Calculated properties

[PBE+D2] 15R-ZnS (space group R3m): calculated band gap = 2.24 eV [experiment: ZnS (β, F-43m): band gap 3.66 eV]
[LDA] S1 Se3 Te1 Zn5 (space group Imm2): calculated band gap = 0.87 eV
[PBE] Pb4 S3 Se1 (space group Pm-3m): calculated band gap = 0.23 eV
[rev-vdW-DF2] Ge1 S2 Sn1 (space group Pmn21), on the lattice of SnGeSe2: calculated band gap = 1.18 eV
[PBEsol+D3(BJ)] simple cubic Sb, started as Pm-3m: calculated band gap = 0.00 eV [experiment: Sb (amorphous): band gap 0.1 eV]
[HSE06@PBE] Al5 Ga1 N6 (space group P31m), -4.5% uniaxial strain along [0001], other dimensions held: calculated band gap = 5.29 eV
[PBEsol] MoFe2Al (space group Fm-3m), on the lattice of CrFe2Al: calculated band gap = 0.00 eV
[PBE+D3(BJ)] Mg1 O2 Zn1 (space group P3m1): calculated band gap = 1.50 eV [experiment: Mg0.5Zn0.5O (alloy): band gap 4.5 eV (film, metastable solid solution)]
[PBE] Se1 Te1 W1, nanosheet, on the lattice of WTeS: calculated band gap = 1.30 eV
[WC] hexagonal Co2Ge (space group P63/mmc), at 10 GPa: calculated band gap = 0.00 eV [experiment: Co2Ge (hexagonal, P63/mmc) at ambient pressure: band gap 0 eV (metallic, no gap)]
[LDA] B1 P1 (space group P63/mmc), +1% uniaxial strain along [1-100], other dimensions held: calculated band gap = 0.00 eV [experiment: unstrained B1 P1 (F-43m): band gap 2.0 eV (300 K)]
[PBE0] C1 Ca3 Te1 (space group Pm-3m), -2.25% uniaxial strain along [001]: calculated band gap = 0.00 eV
[PBE+U] O6 Pb1 Sr1 Ti2 (space group P4/mmm), on the lattice of SrPbSn2O6: calculated band gap = 1.93 eV [experiment: Pb0.5Sr0.5TiO3 (alloy): optical gap 3.55 eV (film)]
[r2SCAN+rVV10] Hf1 S3 Se1 Sn1 (space group P3m1), +1.2% uniaxial strain along [1-100]: calculated band gap = 0.80 eV
[PBE] Co1 Cu1 Hg4 Zn4 (space group Cmm2): calculated band gap = 0.00 eV
[HSE06@PBE] Al1 O3 Y1 (space group R-3c): calculated band gap = 7.04 eV